Formula; Symmetry; Case; Method; Average volume per atom [Å^3/atom]; observed
PdSnS; #198; -; r2SCAN; 19.6; -
Ca3MoO6; #14; -; HSEsol; 12.4; -
Hf2TcIr; Fm-3m; -; r2SCAN; 17.1; -
Na2Mg3F8; #12; -; r²SCAN+rVV10; 12.2; -
BaPdGa6; P4/mmm; -; r2SCAN; 20.2; -
CrTi3S6; #148; -; r2SCAN; 17.7; -
BaZrN2; #129; -; optB86b-vdW; 18.1; -
GdIrSi3; I4mm; -; r2SCAN; 17.2; -
Ti5CoSb2; #140; -; r2SCAN; 17.3; -
SrAgAs; #194; -; r2SCAN; 24.9; volume = 24.55 Å³/atom (diffraction)
NdTbS3; #62; -; r2SCAN; 22.9; -
Fe13Ti7O30; #1; -; r²SCAN+U; 10.5; -
Pd5Ga3; #55; -; r2SCAN; 14.6; volume = 14.35 Å³/atom (diffraction)
Ba2AuCd5; #38; -; r2SCAN; 28.6; -
Ti2InC; P63/mmc; -; r2SCAN; 15.0; -
MgZr4N5; #12; -; r2SCAN; 11.8; -
Mg2CdTeSe2; Cmc21; -; B3LYP; 30.3; -
Li3Sc2; I4/mmm; -; r2SCAN; 21.2; -
TlCuHfS3; #63; -; r²SCAN+rVV10; 20.9; -
La4CoNi; #11; -; r2SCAN; 29.2; -
Ca2YSbO6; #14; -; r2SCAN; 13.1; -
germanium ditelluride (GeTe2); #166; -; optB86b-vdW; 27.5; -
Y4Ir7Si6; Im-3m; -; r2SCAN; 16.6; -
monoclinic strontium aluminate; -; nonmagnetic calculation; r²SCAN+rVV10; 13.5; SrAl2O4 (P21): volume = 13.71 Å³/atom (diffraction)
In3Se4; #121; -; r²SCAN+rVV10; 30.5; -
Ga2SeS; P3m1; -; vdW-DF-cx; 26.7; -
La3SnS6; #8; -; r²SCAN+rVV10; 26.6; -
HfTi2O6; #12; -; r2SCAN; 11.5; -
Cu2ZnSiSe3S; #8; -; r2SCAN; 20.2; -
GdCo4B4; #137; -; r2SCAN; 9.7; -
Ba5Nb3O13; #176; -; PBEsol; 18.7; -
Ho3Fe4Ge4; #71; -; r2SCAN; 17.4; -